DFT results

HSE06, corrected for spin-orbit coupling predicts that YbB6 [Pm-3m] has a ΔE_f of -0.43 eV/atom. rev-vdW-DF2 predicts that rock-salt sodium hydride has a ΔE_f of -0.26 eV/atom. Experiment gives it a formation enthalpy of -13.7 kcal/mol (rock-salt, 298 K). AM05 gives CsLu7Se11 [Cmce] a ΔE_f of -1.77 eV/atom. r2SCANh gives cadmium tetraphosphide [P21/c, no. 14] a ΔE_f of -0.15 eV/atom. LAK predicts that KBiSe2 [R-3m, no. 166] has a ΔE_f of -0.86 eV/atom. HSEsol gives holmium orthocobaltite [Pnma, no. 62] a ΔE_f of -2.65 eV/atom. RPA predicts that cubic lanthanum dihydride (on the r2SCAN structure) has a ΔE_f of -0.66 eV/atom. As measured, it has a formation enthalpy of -48.3 kcal/mol, or -0.698 eV/atom (298 K). r2SCAN meta-GGA gives AlB2-type lutetium diboride a ΔE_f of -0.75 eV/atom. DFT-LDA predicts that olivine-type lithium magnesium orthophosphate has a ΔE_f of -2.88 eV/atom. PBE+D3 gives Li2ZnSnSe4 [Pc, no. 7] a ΔE_f of -0.80 eV/atom. r2SCAN meta-GGA predicts that barium nickel tungstate [Fm-3m, no. 225] has a ΔE_f of -2.62 eV/atom. revPBE gives Cs2HgCl4 [Pnma] a ΔE_f of -1.40 eV/atom. B3LYP gives RbBiGeS4 [P21/c, no. 14] (remark: it relaxed far from the starting structure) a ΔE_f of -0.71 eV/atom. vdW-DF-cx predicts that CaC2-type cerium dicarbide has a ΔE_f of -0.20 eV/atom. As measured, it has a formation enthalpy of -97.1 kJ/mol, or -0.335 eV/atom (tetragonal, 298 K). r2SCAN+rVV10 predicts that boron nitride [F-43m, no. 216] has a ΔE_f of -1.39 eV/atom. When BN (F-43m) is measured, the formation enthalpy is -266.9 kJ/mol (powder, 298.15 K, fluorine bomb calorimetry). DFT (PBE) gives double perovskite Sr2YbNbO6 a ΔE_f of -2.94 eV/atom. r2SCAN0 gives Na2In2GeS6 [Cc, no. 9] a ΔE_f of -0.98 eV/atom. r2SCANh gives YRh2 [Fd-3m] a ΔE_f of -0.83 eV/atom. Measurements on it find a formation enthalpy of -196 kJ/mol (by direct-synthesis calorimetry). AM05 gives WAl4 [Cm, no. 8] a ΔE_f of -0.12 eV/atom. r2SCANh predicts that body-centered orthorhombic beryllium dihydride has a ΔE_f of -0.10 eV/atom. In the lab, BeH2 (phase not stated) shows a formation enthalpy of -4.6 kcal/mol (298.15 K). PET-OMATPES (a learned potential that was trained on r2SCAN), at its own relaxed structure and not DFT's gives zinc-blende AlAs [F-43m] a ΔE_f of -0.62 eV/atom. When it is measured, the formation enthalpy is -116.3 kJ/mol (298.15 K). HSEsol predicts that gamma-indium(II) selenide [R3m, no. 160] has a ΔE_f of -0.62 eV/atom. Experimentally, it has a formation enthalpy of -118 kJ/mol (powder, 298 K, standard enthalpy from Barin's thermochemical tables). PET-OMATPES (a learned potential that was trained on r2SCAN), at its own relaxed structure and not DFT's predicts that rock-salt sodium bromide has a ΔE_f of -1.82 eV/atom. When it is measured, the formation enthalpy is -361.4 kJ/mol (B1, 298 K). r2SCAN+D4 predicts that Ce6Si4S17 [P-1, no. 2] has a ΔE_f of -1.74 eV/atom. r2SCAN+D3 predicts that thallium gallium ditelluride [I4/mcm, no. 140] has a ΔE_f of -0.45 eV/atom. PBE0 predicts that Tl4Nb2S11 [P-1, no. 2] has a ΔE_f of -0.65 eV/atom. r2SCAN meta-GGA gives Ba2HgS5 [Pnma, no. 62] a ΔE_f of -1.36 eV/atom. r2SCAN-L gives elpasolite caesium silver antimony chloride a ΔE_f of -1.48 eV/atom. SCAN predicts that Ga2SnGeS6 [Fdd2, no. 43] has a ΔE_f of -0.56 eV/atom. r2SCAN meta-GGA predicts that cubic Laves phase HfZn2 has a ΔE_f of -0.29 eV/atom. optB88-vdW gives Fe2As [P4/nmm] a ΔE_f of -0.04 eV/atom. r2SCAN+D4 gives zinc-blende cadmium(II) selenide a ΔE_f of -0.75 eV/atom. Experimentally, CdSe (P63mc) has a formation enthalpy of -144 kJ/mol (at 298 K, from vapour pressures and emf measurements).